Relaxed structures from a DFT study of As on Ga's site in GaSb (F-43m)

They can include metastable forms and reference structures, such as a clean host or a free molecule. Learned potentials proposed many of the starting structures, and made any amorphous part.

A periodic cell (AsGa26Sb27, charge -2), relaxed in r2SCAN+rVV10 with forces of up to 0.11 eV/Å left:
54
Lattice="9.157 0 -9.157 0 9.157 -9.157 9.157 9.157 0" pbc="T T T"
Ga 12.303 12.357 -18.253
Ga 15.363 15.362 -18.21
Sb 17.004 17.02 -16.973
Sb 10.713 10.73 -16.899
Sb 13.774 13.871 -16.705
Ga 15.265 12.23 -15.259
Ga 18.213 15.348 -15.331
Ga 15.267 17.928 -15.284
Ga 12.238 15.314 -15.112
Sb 10.663 7.641 -13.76
Sb 7.537 10.588 -13.822
Sb 10.619 13.616 -13.826
Sb 16.683 13.88 -13.755
Sb 13.742 10.683 -13.744
Sb 13.541 17.026 -13.554
Ga 9.076 3.219 -12.279
Ga 12.217 6.167 -12.197
Ga 9.127 9.18 -12.231
Ga 15.302 9.182 -12.181
Ga 12.195 12.21 -12.215
Ga 9.132 15.151 -12.228
Ga 15.087 15.328 -12.225
Sb 11.364 16.155 -11.309
Sb 10.694 4.622 -10.687
Sb 7.606 7.62 -10.707
Sb 10.678 10.664 -10.687
Sb 16.871 10.765 -10.69
Sb 7.583 13.725 -10.654
Sb 13.771 7.653 -10.649
Sb 4.582 10.76 -10.637
Sb 13.771 13.639 -10.626
Ga 9.16 6.136 -9.151
Ga 6.093 9.145 -9.168
Ga 9.161 12.202 -9.167
Ga 12.223 9.186 -9.127
Ga 15.275 12.122 -9.102
Ga 12.211 15.144 -9.077
Sb 7.625 4.585 -7.634
Sb 4.57 7.609 -7.641
Sb 10.705 7.628 -7.6
Sb 7.621 10.68 -7.632
Sb 10.637 13.704 -7.558
Sb 13.808 10.595 -7.538
Ga 9.09 2.938 -6.163
Ga 3.092 3.02 -6.101
Ga 6.114 6.108 -6.09
Ga 3.034 9.163 -6.143
Ga 9.158 9.154 -6.097
Sb 4.571 4.597 -4.566
Sb 7.653 7.624 -4.551
Sb 10.601 10.778 -4.574
Ga 6.124 3.028 -3.097
Ga 2.416 0.464 -2.434
As 0.654 0.136 -0.694

A periodic cell (AsGa26Sb27, charge -2, atomic moments summing to 1 μB), relaxed in r2SCAN+rVV10 with forces of up to 0.13 eV/Å left:
54
Lattice="9.157 0 -9.157 0 9.157 -9.157 9.157 9.157 0" pbc="T T T"
Sb 10.398 10.595 -17.087
Sb 13.682 13.733 -16.808
Sb 16.614 16.782 -16.616
Ga 12.062 9.291 -15.41
Ga 15.208 12.236 -15.24
Ga 18.203 15.234 -15.168
Sb 10.635 7.695 -13.784
Sb 13.688 10.652 -13.777
Sb 10.646 13.705 -13.793
Sb 7.597 10.757 -13.722
Sb 13.693 16.789 -13.733
Sb 16.767 13.653 -13.637
Ga 12.224 12.234 -12.252
Ga 12.176 6.197 -12.236
Ga 9.129 9.195 -12.22
Ga 15.243 15.248 -12.206
Ga 15.346 9.335 -12.117
Ga 18.24 12.103 -12.073
Sb 10.939 16.695 -10.899
Sb 10.671 4.614 -10.731
Sb 7.616 7.649 -10.693
Sb 13.73 7.703 -10.707
Sb 10.667 10.736 -10.7
Sb 4.608 10.777 -10.685
Sb 13.854 13.613 -10.683
Sb 7.647 13.856 -10.661
Sb 17.108 10.42 -10.381
Ga 12.136 3.048 -9.161
Ga 9.142 6.099 -9.169
Ga 6.107 9.194 -9.168
Ga 12.196 9.195 -9.164
Ga 15.412 12.064 -9.214
Ga 9.154 12.268 -9.16
Ga 12.342 15.191 -9.229
Ga 15.201 6.156 -9.131
As 0.728 7.882 -8.51
Sb 4.545 7.691 -7.664
Sb 10.657 7.659 -7.653
Sb 10.638 13.871 -7.667
Sb 7.584 4.604 -7.644
Sb 7.617 10.745 -7.631
Sb 13.704 10.756 -7.643
Ga 9.137 3.02 -6.183
Ga 12.154 12.313 -6.156
Ga 12.169 6.109 -6.125
Ga 6.09 6.186 -6.128
Ga 9.151 9.192 -6.108
Ga 5.987 0.087 -6.029
Sb 4.554 4.658 -4.599
Sb 7.607 7.704 -4.571
Sb 10.659 10.768 -4.602
Ga 3.124 0.137 -3.136
Ga 9.177 6.139 -3.12
Ga 6.118 3.179 -3.041

A periodic cell (AsGa26Sb27, charge -1, atomic moments summing to 0.5 μB), relaxed in r2SCAN+rVV10 with forces of up to 0.12 eV/Å left:
54
Lattice="9.157 0 -9.157 0 9.157 -9.157 9.157 9.157 0" pbc="T T T"
Ga 12.121 12.095 -18.225
Ga 15.234 15.283 -18.231
Sb 10.403 10.452 -17.066
Sb 13.675 13.693 -16.803
Sb 16.636 16.763 -16.559
Ga 12.076 9.224 -15.398
Ga 9.254 12.109 -15.345
Ga 15.239 12.219 -15.257
Ga 9.154 6.111 -15.198
Ga 12.228 15.252 -15.245
Ga 6.077 9.245 -15.126
Sb 13.659 10.67 -13.814
Sb 10.674 13.706 -13.783
Sb 10.703 7.66 -13.725
Sb 7.672 10.764 -13.683
Sb 16.798 13.7 -13.707
Sb 13.769 16.774 -13.708
Ga 15.204 9.212 -12.262
Ga 6.136 6.089 -12.186
Ga 12.227 6.135 -12.182
Ga 3.192 9.231 -12.23
Ga 9.165 9.169 -12.195
Ga 12.216 12.219 -12.233
Ga 9.249 15.295 -12.22
Ga 6.179 12.312 -12.135
Sb 10.916 16.768 -10.81
Sb 7.65 7.638 -10.665
Sb 13.763 7.662 -10.659
Sb 10.7 10.71 -10.669
Sb 16.718 10.761 -10.741
Sb 13.774 13.7 -10.679
Sb 10.732 4.581 -10.647
Sb 4.637 10.758 -10.641
Sb 7.698 13.857 -10.614
Ga 3.126 6.104 -9.161
Ga 6.128 3.075 -9.1
Ga 9.172 6.095 -9.144
Ga 6.124 9.168 -9.142
Ga 12.219 9.173 -9.137
Ga 9.179 12.24 -9.133
Sb 7.668 4.585 -7.578
Sb 10.699 7.634 -7.615
Sb 4.591 7.658 -7.607
Sb 7.65 10.708 -7.609
Sb 13.737 10.705 -7.593
Sb 10.697 13.799 -7.62
Ga 3.065 3.104 -6.088
Ga 6.136 6.138 -6.08
Ga 9.181 9.173 -6.088
Sb 10.727 10.698 -4.567
Sb 4.608 4.612 -4.548
Sb 7.658 7.665 -4.542
Ga 0.052 3.066 -3.026
As 8.597 8.509 -0.546

A periodic cell (AsGa26Sb27, charge -1, atomic moments summing to 0.5 μB), relaxed in r2SCAN+rVV10 with forces of up to 0.20 eV/Å left:
54
Lattice="9.157 0 -9.157 0 9.157 -9.157 9.157 9.157 0" pbc="T T T"
Ga 15.199 15.22 -18.254
Ga 12.104 12.085 -18.245
Sb 10.407 10.452 -17.072
Sb 13.657 13.658 -16.802
Sb 16.656 16.733 -16.641
Ga 12.094 9.267 -15.384
Ga 9.238 12.093 -15.373
Ga 15.244 12.222 -15.251
Ga 12.226 15.232 -15.252
Ga 9.17 6.108 -15.208
Ga 6.074 9.212 -15.171
Sb 13.689 10.677 -13.787
Sb 10.675 13.668 -13.812
Sb 10.706 7.673 -13.737
Sb 7.663 10.733 -13.717
Sb 16.795 13.708 -13.699
Sb 13.762 16.76 -13.715
Ga 9.225 15.232 -12.269
Ga 6.143 6.102 -12.174
Ga 12.234 6.158 -12.19
Ga 3.15 9.213 -12.246
Ga 9.169 9.171 -12.201
Ga 15.265 9.258 -12.209
Ga 12.226 12.223 -12.233
Ga 6.152 12.267 -12.175
Sb 10.839 16.745 -10.809
Sb 10.74 4.598 -10.658
Sb 7.659 7.643 -10.661
Sb 13.774 7.673 -10.661
Sb 4.61 10.734 -10.661
Sb 10.702 10.709 -10.677
Sb 13.775 13.708 -10.679
Sb 16.843 10.712 -10.628
Sb 7.671 13.797 -10.649
Ga 6.119 9.17 -9.152
Ga 6.123 3.062 -9.082
Ga 3.112 6.109 -9.148
Ga 9.176 6.094 -9.143
Ga 12.214 9.165 -9.146
Ga 9.174 12.224 -9.144
Sb 7.659 4.598 -7.579
Sb 10.703 7.632 -7.615
Sb 4.585 7.674 -7.612
Sb 7.642 10.707 -7.618
Sb 13.722 10.701 -7.596
Sb 10.694 13.776 -7.626
Ga 3.074 3.113 -6.086
Ga 6.132 6.161 -6.084
Ga 9.175 9.167 -6.104
Sb 4.609 4.628 -4.555
Sb 10.721 10.701 -4.594
Sb 7.658 7.678 -4.544
Ga 0.078 3.062 -3.033
As 8.353 8.21 -0.803

A periodic cell (AsGa26Sb27, charge -1, atomic moments summing to 0.5 μB), relaxed in r2SCAN+rVV10 with forces of up to 0.11 eV/Å left:
54
Lattice="9.157 0 -9.157 0 9.157 -9.157 9.157 9.157 0" pbc="T T T"
Ga 12.109 12.111 -18.28
Sb 10.396 10.467 -17.091
Sb 13.642 13.702 -16.818
Sb 16.603 16.772 -16.554
Ga 12.069 9.22 -15.407
Ga 9.195 12.105 -15.374
Ga 15.214 12.246 -15.271
Ga 9.127 6.121 -15.197
Sb 13.641 10.693 -13.826
Sb 10.64 13.702 -13.826
Sb 10.679 7.676 -13.732
Sb 7.641 10.774 -13.689
Sb 16.78 13.706 -13.707
Sb 13.75 16.77 -13.723
Ga 15.203 9.241 -12.264
Ga 12.192 12.248 -12.257
Ga 6.129 6.104 -12.184
Ga 12.226 6.18 -12.186
Ga 9.153 9.192 -12.199
Sb 10.932 16.77 -10.862
Sb 10.717 4.618 -10.671
Sb 7.642 7.654 -10.671
Sb 13.747 7.708 -10.656
Sb 10.677 10.745 -10.683
Sb 16.744 10.743 -10.726
Sb 4.642 10.78 -10.669
Sb 13.764 13.703 -10.693
Sb 7.689 13.905 -10.62
Ga 3.123 6.119 -9.185
Ga 6.124 9.194 -9.153
Ga 6.122 3.077 -9.118
Ga 9.167 6.12 -9.145
Ga 15.203 6.147 -9.074
Ga 12.198 9.219 -9.14
Ga 9.169 12.281 -9.144
Sb 7.642 4.613 -7.601
Sb 4.588 7.675 -7.633
Sb 10.683 7.672 -7.622
Sb 7.637 10.748 -7.627
Sb 13.724 10.736 -7.592
Sb 10.689 13.833 -7.627
Ga 3.065 3.154 -6.093
Ga 12.197 6.106 -6.108
Ga 6.132 6.175 -6.088
Ga 9.174 9.222 -6.101
Ga 6.044 0.094 -5.97
Sb 4.607 4.658 -4.55
Sb 7.655 7.707 -4.56
Sb 10.731 10.734 -4.579
Ga 3.201 0.098 -3.102
Ga 9.238 6.154 -3.1
Ga 0.046 3.079 -3.031
Ga 6.181 3.197 -2.986
As 8.674 8.527 -0.481

A periodic cell (AsGa26Sb27, charge -1, net moment 1 μB), relaxed in HSE06:
54
Lattice="9.157 0 -9.157 0 9.157 -9.157 9.157 9.157 0" pbc="T T T"
Ga 12.113 12.095 -18.217
Ga 15.214 15.249 -18.244
Sb 10.412 10.454 -17.063
Sb 13.673 13.68 -16.792
Sb 16.641 16.757 -16.618
Ga 12.094 9.271 -15.38
Ga 9.26 12.099 -15.358
Ga 9.158 6.124 -15.206
Ga 15.249 12.228 -15.243
Ga 12.23 15.246 -15.241
Ga 6.08 9.227 -15.146
Sb 13.685 10.682 -13.785
Sb 10.678 13.688 -13.792
Sb 10.708 7.68 -13.734
Sb 7.672 10.753 -13.701
Sb 16.809 13.71 -13.693
Sb 13.774 16.769 -13.702
Ga 6.152 6.099 -12.165
Ga 12.222 6.155 -12.181
Ga 3.173 9.221 -12.233
Ga 9.174 9.177 -12.194
Ga 15.239 9.224 -12.228
Ga 12.228 12.231 -12.223
Ga 6.159 12.284 -12.158
Ga 9.236 15.263 -12.245
Sb 10.863 16.766 -10.809
Sb 7.664 7.649 -10.653
Sb 13.764 7.673 -10.655
Sb 10.703 10.718 -10.669
Sb 16.78 10.717 -10.677
Sb 13.78 13.713 -10.665
Sb 10.739 4.595 -10.639
Sb 4.617 10.752 -10.645
Sb 7.678 13.83 -10.638
Ga 3.116 6.122 -9.151
Ga 6.138 3.071 -9.08
Ga 9.182 6.105 -9.129
Ga 6.124 9.177 -9.143
Ga 12.223 9.185 -9.133
Ga 9.175 12.243 -9.14
Sb 7.674 4.597 -7.569
Sb 10.709 7.646 -7.604
Sb 4.587 7.681 -7.603
Sb 7.648 10.717 -7.612
Sb 13.734 10.715 -7.583
Sb 10.694 13.796 -7.622
Ga 3.068 3.124 -6.081
Ga 6.135 6.158 -6.082
Ga 9.182 9.185 -6.089
Sb 10.729 10.71 -4.571
Sb 4.61 4.634 -4.545
Sb 7.662 7.677 -4.543
Ga 0.07 3.062 -3.01
As 8.46 8.342 -0.686

A periodic cell (AsGa26Sb27, charge -2), relaxed in HSE06:
54
Lattice="9.157 0 -9.157 0 9.157 -9.157 9.157 9.157 0" pbc="T T T"
Ga 12.299 12.337 -18.254
Ga 15.371 15.369 -18.193
Sb 16.997 17.042 -16.969
Sb 10.683 10.724 -16.912
Sb 13.763 13.867 -16.719
Ga 15.258 12.242 -15.254
Ga 18.195 15.358 -15.343
Ga 15.266 17.936 -15.284
Ga 12.263 15.324 -15.099
Sb 10.655 7.64 -13.77
Sb 7.539 10.576 -13.828
Sb 10.627 13.642 -13.82
Sb 13.744 10.67 -13.747
Sb 16.702 13.874 -13.747
Sb 13.545 17.054 -13.56
Ga 9.083 3.198 -12.278
Ga 6.13 12.178 -12.258
Ga 15.074 15.336 -12.255
Ga 12.211 6.168 -12.195
Ga 9.122 9.172 -12.23
Ga 15.317 9.187 -12.169
Ga 12.201 12.216 -12.218
Ga 9.134 15.154 -12.213
Sb 11.372 16.149 -11.322
Sb 10.69 4.613 -10.68
Sb 7.586 7.612 -10.719
Sb 10.682 10.662 -10.69
Sb 4.583 10.752 -10.653
Sb 16.885 10.764 -10.662
Sb 13.78 7.65 -10.646
Sb 7.571 13.727 -10.649
Sb 13.775 13.658 -10.634
Ga 9.159 6.149 -9.156
Ga 6.09 9.147 -9.169
Ga 9.16 12.205 -9.164
Ga 12.224 9.178 -9.125
Ga 15.264 12.126 -9.105
Ga 12.203 15.146 -9.084
Sb 7.634 4.58 -7.647
Sb 4.572 7.603 -7.64
Sb 10.715 7.618 -7.588
Sb 7.613 10.686 -7.624
Sb 13.811 10.585 -7.537
Sb 10.634 13.709 -7.547
Ga 9.095 2.945 -6.153
Ga 3.024 9.165 -6.158
Ga 3.096 3.016 -6.104
Ga 6.12 6.099 -6.094
Ga 9.161 9.154 -6.095
Sb 4.57 4.596 -4.562
Sb 10.621 10.765 -4.574
Sb 7.652 7.619 -4.549
Ga 2.41 0.456 -2.422
As 0.645 0.137 -0.687

A periodic cell (AsGa26Sb27, charge -1, net moment 1 μB), relaxed in DD-RSH-CAM:
54
Lattice="9.157 0 -9.157 0 9.157 -9.157 9.157 9.157 0" pbc="T T T"
Ga 12.092 12.072 -18.213
Ga 15.207 15.251 -18.237
Sb 10.36 10.409 -17.115
Sb 13.659 13.67 -16.796
Sb 16.639 16.769 -16.614
Ga 12.069 9.274 -15.406
Ga 9.266 12.078 -15.378
Ga 9.157 6.126 -15.203
Ga 15.245 12.23 -15.244
Ga 12.233 15.247 -15.239
Ga 6.078 9.245 -15.132
Sb 13.67 10.679 -13.801
Sb 10.675 13.681 -13.803
Sb 10.709 7.682 -13.734
Sb 7.679 10.765 -13.691
Sb 16.811 13.701 -13.689
Sb 13.781 16.763 -13.698
Ga 6.159 6.094 -12.161
Ga 12.226 6.16 -12.179
Ga 3.189 9.236 -12.234
Ga 9.175 9.177 -12.191
Ga 15.233 9.236 -12.234
Ga 12.228 12.233 -12.227
Ga 9.244 15.268 -12.248
Ga 6.172 12.302 -12.146
Sb 10.865 16.783 -10.806
Sb 13.768 7.679 -10.653
Sb 10.705 10.721 -10.668
Sb 16.794 10.702 -10.662
Sb 13.784 13.705 -10.664
Sb 10.745 4.596 -10.637
Sb 7.667 7.648 -10.649
Sb 4.628 10.763 -10.639
Sb 7.69 13.846 -10.626
Ga 3.121 6.124 -9.153
Ga 6.144 3.066 -9.07
Ga 9.184 6.102 -9.127
Ga 6.127 9.176 -9.141
Ga 12.222 9.186 -9.132
Ga 9.179 12.242 -9.136
Sb 7.676 4.598 -7.562
Sb 10.711 7.647 -7.603
Sb 4.588 7.682 -7.601
Sb 7.649 10.72 -7.609
Sb 13.729 10.718 -7.579
Sb 10.694 13.804 -7.622
Ga 3.069 3.135 -6.079
Ga 6.138 6.164 -6.077
Ga 9.184 9.187 -6.09
Sb 10.735 10.712 -4.574
Sb 4.614 4.638 -4.54
Sb 7.665 7.684 -4.537
Ga 0.079 3.055 -3.003
As 8.429 8.296 -0.713

A periodic cell (AsGa26Sb27, charge -2), relaxed in DD-RSH-CAM:
54
Lattice="9.157 0 -9.157 0 9.157 -9.157 9.157 9.157 0" pbc="T T T"
Ga 12.303 12.344 -18.251
Ga 15.37 15.374 -18.19
Sb 17.014 17.057 -16.986
Sb 10.686 10.71 -16.923
Sb 13.766 13.876 -16.703
Ga 15.262 12.235 -15.257
Ga 18.192 15.363 -15.343
Ga 15.268 17.927 -15.288
Ga 12.255 15.332 -15.088
Sb 10.655 7.638 -13.765
Sb 7.534 10.58 -13.833
Sb 10.622 13.632 -13.824
Sb 13.742 10.674 -13.745
Sb 16.685 13.884 -13.749
Sb 13.534 17.074 -13.549
Ga 9.079 3.205 -12.281
Ga 6.13 12.181 -12.259
Ga 12.215 6.167 -12.196
Ga 9.121 9.177 -12.234
Ga 15.313 9.188 -12.167
Ga 12.198 12.215 -12.217
Ga 9.131 15.153 -12.213
Ga 15.064 15.344 -12.247
Sb 11.381 16.142 -11.326
Sb 10.695 4.612 -10.686
Sb 7.596 7.611 -10.72
Sb 10.68 10.661 -10.69
Sb 16.895 10.754 -10.663
Sb 13.777 7.651 -10.645
Sb 4.589 10.752 -10.646
Sb 7.572 13.726 -10.643
Sb 13.774 13.651 -10.631
Ga 9.16 6.14 -9.158
Ga 6.095 9.141 -9.171
Ga 9.162 12.201 -9.165
Ga 12.225 9.182 -9.124
Ga 15.273 12.122 -9.104
Ga 12.203 15.143 -9.076
Sb 7.627 4.587 -7.64
Sb 4.57 7.608 -7.64
Sb 10.714 7.617 -7.596
Sb 7.618 10.68 -7.629
Sb 13.815 10.588 -7.534
Sb 10.628 13.706 -7.544
Ga 9.093 2.938 -6.166
Ga 3.022 9.163 -6.153
Ga 3.098 3.018 -6.103
Ga 6.117 6.108 -6.089
Ga 9.162 9.148 -6.099
Sb 4.572 4.597 -4.564
Sb 10.613 10.767 -4.579
Sb 7.655 7.624 -4.545
Ga 2.413 0.458 -2.426
As 0.646 0.112 -0.69
